DFT results

1. Ga2AlAs3 (I-4m2): GGA-PBEsol cell volume per atom 22.8 A^3/atom
2. K2S5 (C2/m): MACE-MPA-0 (machine-learned potential) cell volume per atom 26.6 A^3/atom [experiment: K2S5 (P212121): volume = 26.66 Å³/atom (diffraction)]
3. LaNiO3 (No. 74): HSEsol cell volume per atom 10.7 A^3/atom [experiment: LaNiO3 (R-3c): volume = 11.25 Å³/atom (diffraction)]
4. Ti6C (No. 162): PET-OMAD-S (machine-learned potential) cell volume per atom 15.2 A^3/atom